Simulation summary

formula, space group, functional, remark, result, experiment
AgSe, C2/c, r²SCAN, -, bulk modulus K 42 GPa, -
K2TlLaBr6, R3, r2SCAN shifted to the HSE06 gap with spin–orbit coupling, -, direct-transition absorption onset at α = 1 × 10⁴ cm⁻¹ 4.77 eV; theoretical absorption edge offset above E_g 0.10 eV; direct-transition absorption onset at α = 10 × 10⁴ cm⁻¹ 5.02 eV; α_dir(589 nm) 0.00 per μm; maximum theoretical PV efficiency for a 0.5-micrometer-thick absorber (direct absorption only) 0.0 %, -
Zr6FeRh5, Cmmm, r²SCAN, -, volume per atom 18 A^3/atom, -
PrScGe, I4/mmm, r²SCAN, -, bulk modulus K 70 GPa, -
Sc6RuZn3, P2_1/m, r²SCAN, -, electric field gradient V_zz at Ru 8.39 ×10²¹ V/m²; η_Q(Ru) 0.70; magnitude of C_Q(Ru) 93.4 MHz; highest-frequency Ru NQR line 26.0 MHz, -
Na3Tl3PbCl8, R-3m, r2SCAN+rVV10 shifted to the HSE06 gap, -, ordinary refractive index at 589 nm 1.93; refractive index n in the crystallographic c direction at λ = 589 nm 1.96, -
La6Pt13Zn4, Im-3m, r²SCAN, -, average Bader volume per La atom 20.0 Å³; average Bader volume per Pt atom 21.9 Å³; average Bader volume per Zn atom 13.7 Å³, -
CdMnTeO6, P-31c, HSE, -, theoretical E_gap 3.8 eV, -
Y2MnIr2, Immm, r²SCAN, -, magnitude of the spin contribution to the manganese magnetic moment in the presence of SOC 3.86 μ_B, -
VAl, Cmmm, r²SCAN, -, "volume dependence of the magnetic moment, ∂ln m/∂ln V 3.11; hydrostatic bulk modulus 111 GPa", -
Pd8Ga2Al, C2/m, r²SCAN, -, 4d-projected electron count per Pd site in the occupied bands 9.3; centre of gravity of the occupied Pd 4d states with respect to the Fermi energy -2.91 eV; 4s-projected electron count per Ga site in the occupied bands 1.1; centre of gravity of the occupied Ga 4s states with respect to the Fermi energy -7.17 eV; 4p-projected electron count per Ga site in the occupied bands 2.0; centre of gravity of the occupied Ga 4p states with respect to the Fermi energy -3.93 eV, -
Ti8Ir7Al15, Imm2, r²SCAN, "metallic, and in good metals electrons carry most of the heat", K/μ 1.75; longitudinal sound velocity 6.27 km/s; shear wave velocity 3.57 km/s; Debye sound velocity v_D 3.97 km/s; Debye temperature 478 K; glass limit of κ_lat 1.2 W/(m K), -
RbAgYBr5, C2/c, r2SCAN+rVV10, -, splitting of the top two valence bands 0.12 eV, -
gadolinium titanate, Cmc2_1, HSE, -, theoretical E_gap 4.8 eV, "Gd2Ti2O7 (cubic pyrochlore, Fd-3m): band gap 3.5 eV"
ThCr2Si2-type TlCo2Se2, I4/mmm, r²SCAN, -, effective mass of electrons in the (001) plane 1.6 m_0; m_e* along c 0.66 m_0, -
YPtAl11, C2/m, r²SCAN, -, average Bader volume per Y atom 16.7 Å³; average Bader volume per Pt atom 34.8 Å³; average Bader volume per Al atom 15.3 Å³, -
AmB4O8, C2/c, r²SCAN, -, effective mass of holes in a direction inclined at 25° to [101] 3.9 m_0; hole mass along the b-axis 9.0 m_0; effective mass of holes in a direction inclined at 18° to [10−1] 13 m_0, -
Ba2Co2ClF7, P2_1/m, r2SCAN+U, -, average Bader volume per Ba atom 23.7 Å³; average Bader volume per Co atom 9.3 Å³; average Bader volume per Cl atom 27.5 Å³; average Bader volume per F atom 13.9 Å³, -
manganese metal, R3c, r²SCAN, -, maximum sphere-projected spin moment 3.60 μ_B; mean spin-splitting energy over the uppermost 1 eV of the occupied bands 0.040 eV; mean spin-splitting energy over the first 1 eV of the unoccupied bands 0.033 eV; maximum spin polarisation of the current 0.0 %; total energy of the lowest non-AM ordering minus that of the lowest AM ordering 2.8 meV per magnetic atom, Mn (I-43m): ordered moment 0.2 μB (for Mn)
HgZn3O4, Pmn21, r²SCAN, -, average Bader volume per Hg atom 20.3 Å³; average Bader volume per Zn atom 10.6 Å³; average Bader volume per O atom 13.1 Å³, -
Ta4CoC2, Cmcm, r²SCAN, -, theoretical fundamental gap including spin–orbit effects 0.00 eV, -
Cs3RbCd2Cl8, P-3m1, r2SCAN+rVV10, -, d_NN(Cd–Cl) 2.39 Å; d_NN(Rb–Cl) 3.04 Å; d_NN(Cs–Cl) 3.26 Å, -
Y3ZrS6, R-3, r²SCAN, -, average Bader charge of Y 2.04 e; average Bader charge of Zr 1.99 e; average Bader charge of S -1.35 e, -
calcium pernitride, C2/c, r²SCAN, -, rigidity modulus 40.2 GPa; Young's modulus 103 GPa; Poisson's ratio 0.28; crystallographic density D_x 2.92 g/cc; hydrostatic bulk modulus 76.8 GPa; universal anisotropy index A^U 1.6, "CaN2 (I4/mmm): bulk modulus 89 GPa (298 K, synchrotron powder XRD in a diamond-anvil cell)"